compound  symmetry  functional  atomic volume [A^3/atom]  measured
AcInN₂  Pnma, no. 62  r2SCAN meta-GGA  16.6  -
SrLaAsTe  R3m, no. 160  r²SCAN+rVV10  33.1  -
C15 CeOs₂  -  r2SCAN meta-GGA  18.2  -
W₂NiRu  I4/mmm, no. 139  r2SCAN meta-GGA  13.9  -
Li₂Mg₂Hf₃N₆  R3̄m, no. 166  r2SCAN meta-GGA  10.7  -
MnP₂  Pnnm, no. 58  r2SCAN meta-GGA  13.6  -
BaCaH₄  P2₁/m, no. 11  PBE0  15.1  -
TaNb₂SnC₂  P6₃/mmc, no. 194  r2SCAN meta-GGA  14.1  -
Mg₃ZnO₄  I4/mmm, no. 139  r2SCAN meta-GGA  9.4  -
BaPbSnTeSe₂  P3m1, no. 156  r²SCAN+rVV10  32.4  -
Sr₂₃SiO₂₄  Cm, no. 8  r2SCAN meta-GGA  17.2  -
TbPt₂Sn  P6₃/mmc, no. 194  r2SCAN meta-GGA  20.2  -
Ca₅IrIn₂  I4/mcm, no. 140  r2SCAN meta-GGA  29.1  -
K₄CdAs₂  R3̄m, no. 166  r2SCAN meta-GGA  38.4  volume 38.42 Å³/atom (diffraction)
ScZrW₃C₅  P3m1, no. 156  r2SCAN meta-GGA  11.1  -
Hf12TlC8Sb8  R-3m  r2SCAN meta-GGA  20.6  -
MgZnWO₅  C2/c, no. 15  r2SCAN meta-GGA  13.9  -
NaTa(BO₃)₂  R3̄, no. 148  r2SCAN meta-GGA  10.9  -
Ca₆FeCrN₆  P6̄, no. 174  r2SCAN meta-GGA  16.0  -
CaCoN  P4/mmm, no. 123  r2SCAN meta-GGA  15.0  -
TiSi  P213  r2SCAN meta-GGA  15.2  -
AlAsO₄  I4₁md, no. 109  r2SCAN meta-GGA  9.0  AlAsO4 (P3121): volume 13.63 Å³/atom (293 K, diffraction)
Y₂Nb₃Ge₄  Pnma, no. 62  r2SCAN meta-GGA  18.9  -
As₂O₅  Pnma, no. 62  HSE06 hybrid DFT  11.5  As2O5 (P212121): volume 12.07 Å³/atom (diffraction)
TlTa₆S₄  P2₁/c, no. 14  r2SCAN meta-GGA  21.0  -
GaAlTe3  Cm  HSE06 hybrid DFT  32.5  -
Na₃Sc₈Zr₃S₁₆  P6₃/mmc, no. 194  r2SCAN meta-GGA  20.0  -
Ni₂BeSi  Fm3̄m, no. 225  r2SCAN meta-GGA  9.8  -
YbNi₄In  F4̄3m, no. 216  r2SCAN meta-GGA  14.0  -
Cu₂CdSiTe₂S₂  C2, no. 5  r²SCANh  23.2  -
Na₂Nb₂MoO₆  C222₁, no. 20  r2SCAN meta-GGA  11.6  -
Dy₃Al₅O₁₂ garnet  -  r2SCAN meta-GGA  10.8  -